We ran r2SCAN meta-GGA on Ga4Se3S (space group P3m1) and found that its calculated widest gap near the Fermi level is 1.578 eV and its calculated gap between filled and empty levels is 1.578 eV. When a neutral P-on-In antisite in InAlPSb (space group Pmm2) (32-atom cell) is calculated with PBE+D3(BJ), the calculated widest gap near the Fermi level is 0.214 eV and the calculated gap between filled and empty levels is 0.214 eV. When boron substituting for silicon (B_Si) in α-cristobalite SiO2 (space group P41212) (1 out of 8) is calculated with DFT-LDA, the calculated widest gap near the Fermi level is 5.185 eV and the calculated gap between filled and empty levels is 0.101 eV. As measured, undoped SiO2 (amorphous, fused silica) has a band gap of 9.0 eV (298 K). We ran HSE06@PBE on selenium substituting for sulfur (Se_S) in hawleyite (CdS) (1 out of 16) and found that its calculated widest gap near the Fermi level is 1.838 eV and its calculated gap between filled and empty levels is 1.838 eV. In experiments on undoped CdS (zincblende, F-43m), the band gap is 2.4 eV (300 K, direct). When a neutral titanium self-interstitial (Ti_i) in benitoite-type TiBaSi3O9 (supercell of 28 atoms) is calculated with GGA-PBEsol, the calculated widest gap near the Fermi level is 3.413 eV and the calculated gap between filled and empty levels is 0.000 eV. We ran GGA-PBEsol on a neutral silicon-on-titanium antisite defect (Si_Ti) in TiSi2O6 (space group C222) (supercell of 36 atoms) and found that its calculated widest gap near the Fermi level is 4.109 eV and its calculated gap between filled and empty levels is 4.109 eV. When a neutral vacancy on the sulfur sublattice (V_S) (site 2 of 5) in HgCd5S5Se (space group P3m1) (supercell of 36 atoms) is calculated with PBE+D3(BJ), the calculated widest gap near the Fermi level is 0.848 eV and the calculated gap between filled and empty levels is 0.848 eV. We ran HSE03 on 1T-MnLi2O2 and found that its calculated widest gap near the Fermi level is 3.645 eV, its calculated gap between filled and empty levels is 3.645 eV and its largest spin moment on one atom is 4.537 μB. We ran GGA-PBEsol on rock-salt TlCl and found that its calculated widest gap near the Fermi level is 2.089 eV and its calculated gap between filled and empty levels is 2.089 eV. Measurements on TlCl (Pm-3m) find a band gap of 3.2 eV (single crystal, luminescence excitation spectra). When Al2GaP2As (space group Imm2) is calculated with HSE06@PBE, the calculated widest gap near the Fermi level is 2.096 eV and the calculated gap between filled and empty levels is 2.096 eV. We ran PBE+D3 on the neutral hydrogen interstitial (H_i) in Zn5MgSe3Te3 (space group P3m1) (supercell of 36 atoms) and found that its calculated widest gap near the Fermi level is 0.771 eV and its calculated gap between filled and empty levels is 0.000 eV. When a neutral tellurium self-interstitial (Te_i) in Pb2SeTe (space group R-3m) (supercell of 28 atoms) is calculated with HSEsol, the calculated widest gap near the Fermi level is 0.785 eV and the calculated gap between filled and empty levels is 0.785 eV. Experimentally, undoped PbSe0.5Te0.5 (alloy, Fm-3m) has a band gap of 0.3 eV (300 K, optical gap). We ran DFT-LDA on half-Heusler SnNiTi (space group F-43m) and found that its calculated widest gap near the Fermi level is 0.441 eV and its calculated gap between filled and empty levels is 0.441 eV. When a neutral vacancy on the nitrogen sublattice (V_N) in InGdN2 (space group R-3m) (supercell of 28 atoms) is calculated with GGA-PBE, the calculated widest gap near the Fermi level is 0.771 eV and the calculated gap between filled and empty levels is 0.000 eV. We ran GGA-PBE on Mg6S4TeSe (space group P3) and found that its calculated widest gap near the Fermi level is 2.478 eV and its calculated gap between filled and empty levels is 2.478 eV. When a neutral vacancy on the aluminum sublattice (V_Al) (site 2 of 2) in Al2GaIn2P5 (space group Cm) (supercell of 30 atoms) is calculated with DFT-LDA (remark: doubtful: the moment doesn't fit the electron count, so bands are partly filled on this k-mesh), the calculated widest gap near the Fermi level is 0.589 eV and the calculated gap between filled and empty levels is 0.000 eV. When Cr substituting for Mo (site 2 of 2) in WMo3S8 (space group Cm) (1 in 6) is calculated with rev-vdW-DF2, the calculated widest gap near the Fermi level is 0.647 eV and the calculated gap between filled and empty levels is 0.647 eV. When Ga5PAs4 (space group Cm) is calculated with HSE06@PBE, the calculated widest gap near the Fermi level is 1.488 eV and the calculated gap between filled and empty levels is 1.488 eV. As measured, Ga5PAs4 (alloy, F-43m) has a band gap of 1.62 eV (300 K). We ran r2SCAN meta-GGA on a neutral nitrogen self-interstitial (N_i) in AlScN2 (space group Cm) (supercell of 36 atoms) (remark: doubtful: a missing or small moment may come from starting with too little spin, or none) and found that its calculated widest gap near the Fermi level is 0.798 eV and its calculated gap between filled and empty levels is 0.000 eV. We ran HSEsol on phosphorus substituting for sulfur (P_S) (next to 1 Ca and 3 Cd) in Ca2HgCdS4 (space group P3m1) (25% P-doped) and found that its calculated widest gap near the Fermi level is 0.496 eV and its calculated gap between filled and empty levels is 0.000 eV. We ran LAK on InScN2 (space group Pmn21) and found that its calculated widest gap near the Fermi level is 2.159 eV and its calculated gap between filled and empty levels is 2.159 eV. We ran rVV10 on bismuth substituting for tellurium (Bi_Te) (site 3 of 4) in MoWTe4 (space group P-3m1) (1 out of 24) and found that its calculated widest gap near the Fermi level is 0.626 eV and its calculated gap between filled and empty levels is 0.000 eV. We ran GGA-PBE on a neutral magnesium-on-tungsten antisite defect (Mg_W) (4-fold site) in W2MgCdO8 (space group P2) (supercell of 24 atoms) and found that its calculated widest gap near the Fermi level is 2.346 eV and its calculated gap between filled and empty levels is 0.000 eV. When a neutral Se vacancy in defect chalcopyrite CdGa2Se4 (space group I-4) (35-atom cell) is calculated with HSE06@PBE, the calculated widest gap near the Fermi level is 2.335 eV and the calculated gap between filled and empty levels is 2.335 eV. Measurements on undoped CdGa2Se4 (I-4) find a band gap of 2.43 eV (single crystal, photoelectric measurements).